| compound | symmetry | system | method | remark | result | measured |
|---|---|---|---|---|---|---|
| MgZn4Se5 (magnesium zinc selenide) | I-4, tetragonal | - | PBEsol | - | computed direct band gap 1.485 eV | - |
| Ti2Ru3Sb2 (titanium ruthenium antimonide) | R3m, rhombohedral | (11-20) surface, 4.4 Å thick film | HSE06 | - | computed direct band gap 0.680 eV | - |
| BaCa2P2 (barium calcium phosphide) | P-3m1, trigonal | - | HSE06 | - | computed direct band gap 2.261 eV | - |
| Ca2PN3 | Cmce, orthorhombic | (001) surface, 11.2 Å thick film | HSE06 | - | computed direct band gap 3.450 eV | - |
| BaTiO3 (barium titanium oxide) | P21/m, monoclinic | (001) surface, 12.6 Å thick film | vdW-DF2 | - | computed direct band gap 3.600 eV | bulk BaTiO3 (tetragonal, P4mm): smallest direct gap 3.13 eV (single crystal, 298 K, from k^2 extrapolation, optical absorption edge) |
| Ag2HgGeS3Se | Cm, monoclinic | (010) surface, 15.9 Å thick film | PBEsol | - | computed direct band gap 0.725 eV | - |
| SrTe3 (strontium telluride) | P-421m, tetragonal | (100) surface, 7.8 Å thick film | PBEsol | - | computed direct band gap 1.102 eV | - |
| KTaN2 | I-42d | (110) surface, 4.1 Å film | HSE06 | - | computed direct band gap 1.974 eV | bulk KTaN2 (Pbca): band gap 2.5 eV (powder, diffuse reflectance) |
| 3R-WS2 | - | 2D sheet, 4-layer | LDA+SOC | - | computed direct band gap 1.361 eV | bulk WS2 (3R, R3m): smallest direct gap 2.06 eV (77 K, A exciton transition energy, exciton binding not added) |
| IrSbTe | P213, cubic | (001) surface, 9.6 Å thick film | LDA | doubtful: the gap is so narrow that the bands may be crossed or inverted | computed direct band gap 0.360 eV | - |
| CsMo3S3 (cesium molybdenum sulfide) | P63/m, hexagonal | (0001) surface, 8.8 Å thick film | HSE06 | - | computed direct band gap 0.223 eV | - |
| Ba2HfOS3 | Immm, orthorhombic | - | HSEsol | - | computed direct band gap 2.508 eV | - |
| Ag5F4Br | I4/m, tetragonal | (100) surface, 11.7 Å thick film | BEEF-vdW | - | computed direct band gap 0.822 eV | - |
| RbLiBr2 (rubidium lithium bromide) | P4/nmm, tetragonal | - | HSE06 | - | computed direct band gap 5.396 eV | - |
| Sr2HfTe4 | Pbam | (010) surface, 13.1 Å film | LDA | - | computed direct band gap 0.674 eV | - |
| Pt3NiO8 | R-3m | sheet, 2 layers | HSE06 | - | computed direct band gap 2.107 eV; harmonic average of the effective mass of holes over crystal directions 2.509 m_e | - |